Calculated properties

According to DFT (LDA), Sn₃C₆Si (R3m) has a density of states within about 0.2 eV of the Fermi level of 0.162 states/eV per atom. According to DFT (LDA), Si₂GeSn (P3m1) has a density of states within about 0.2 eV of the Fermi level of 0.247 states/eV per atom. According to DFT-PBE, Nb₂WMoO₈ (C2/m) (+1.6% biaxial strain in the (100) plane) has a density of states within about 0.4 eV of the Fermi level of 0.462 states/eV per atom, a spin polarisation near the Fermi level of -4.72 %, a largest spin moment on one atom of 0.655 μB, an energy relative to the unstrained cell of 4.477 meV/atom and a mean in-plane stress, positive in tension of 3.829 GPa. According to DFT-r2SCAN, cobalt (Fm3̄m) (+2.4% biaxial strain in the (001) plane) has a density of states within about 0.2 eV of the Fermi level of 0.675 states/eV per atom, a mean Fermi velocity of 5.176 10⁵ m/s, a spin polarisation near the Fermi level of -62.60 %, a largest spin moment on one atom of 1.910 μB, an energy relative to the unstrained cell of 8.834 meV/atom and a mean in-plane stress, positive in tension of 4.939 GPa. Measurements on Co (cubic close-packed (fcc), nanocrystalline, Fm-3m) find an ordered moment of 1.8 μB (film, 21.6 nm, for Co, 300 K, SQUID magnetometry). According to DFT-PBEsol, GeSi3O8 (P3m1) has a volume of 18.3 Å³ per atom. At the DFT-r2SCAN level, HfMoN₂ (P4/mmm) (on the lattice of HfZrN2) shows a computed band gap of 0.00 eV. At the DFT-PBEsol level, PdNi₂ (Immm) (+1% biaxial strain in the (010) plane) shows a density of states within about 0.2 eV of the Fermi level of 1.638 states/eV per atom, a spin polarisation near the Fermi level of -80.88 %, a largest spin moment on one atom of 0.707 μB, an energy relative to the unstrained cell of 1.341 meV/atom and a mean in-plane stress, positive in tension of 1.766 GPa. According to PET-OMat-S (machine-learned potential), CoAgAl₂ (P4/mmm) has a lowest optical phonon at the zone centre (negative if imaginary) of 81.86 cm⁻¹. According to PET-OMat-S (machine-learned potential), WMoO₆ (Pmm2) (-1.2% biaxial strain in the (001) plane) has a volume of 14.2 Å³ per atom. According to MACE-MPA-0 (machine-learned potential), Fe6CoNi5 (P4/mmm) (+2% biaxial strain in the (001) plane) has an energy relative to the unstrained cell of 5.678 meV/atom and a mean in-plane stress, positive in tension of 3.655 GPa. According to HSEsol, CdHgSe₂ (P4̄m2) (on the lattice of ZnHgSe2) has a computed smallest direct gap of 0.814 eV. According to HSE06@PBE, MgCaO₂ (R3̄m) (+2% biaxial strain in the (11-20) plane) has a computed smallest direct gap of 5.949 eV. According to DFT-PBE, YLuO₃ (R3c) (remark: doubtful: it includes the strain energy of another functional's geometry) has a formation energy of -3.61 eV per atom. According to HSE06@PBE, SnGe₃Si₂N₈ (Pm) (-1.5% uniaxial strain along [100]) has a computed smallest direct gap of 3.616 eV. According to GFN1-xTB (tight binding), TaW₆ (I4/mmm) (+1.5% biaxial strain in the (001) plane) has an energy relative to the unstrained cell of 10.75 meV/atom and a mean in-plane stress, positive in tension of 6.674 GPa. At the PBE+D3(BJ) level, Pb₂SiGeN₄ (P3m1) shows a computed band gap of 0.81 eV. At the DFT-PBE level, LaYAl2O6 (I-42m) shows a computed band gap of 3.59 eV. According to r2SCAN+rVV10, Pb₂SSe (P4/nmm) has a density of 7.903 g/cm³, a mean distance to the nearest neighbour of 2.973 Å, a lattice constant a of 4.276 Å, a lattice constant c of 12.07 Å and a mean distance from the Pb site to its 3 nearest neighbours of 3.003 Å. At the GLLB-SC level, W2Mo2S3Se5 (P3m1) (-3% biaxial strain in the (0001) plane) shows a computed band gap of 1.05 eV. At the DFT-PBE level, Fe3Au3O8 (R32) (remark: doubtful) shows a lattice constant a of 7.891 Å and a lattice constant c of 9.884 Å. According to DFT-PBEsol, TiMo (Cmmm) has a density of states within about 0.2 eV of the Fermi level of 1.152 states/eV per atom and a mean Fermi velocity of 4.621 10⁵ m/s. At the PET-OMAD-S (machine-learned potential) level, MgHfBi2 (R-3m) shows a bulk modulus of 57 GPa. At the rSCAN level, SbNbAs₂I₂ (P6̄m2) shows a density of states within about 0.2 eV of the Fermi level of 0.600 states/eV per atom. According to DFT-PBEsol, HfZr₃O₈ (R3̄m) has a lattice constant a of 3.575 Å, a lattice constant c of 35.02 Å, a density of 7.456 g/cm³ and a mean distance to the nearest neighbour of 2.183 Å.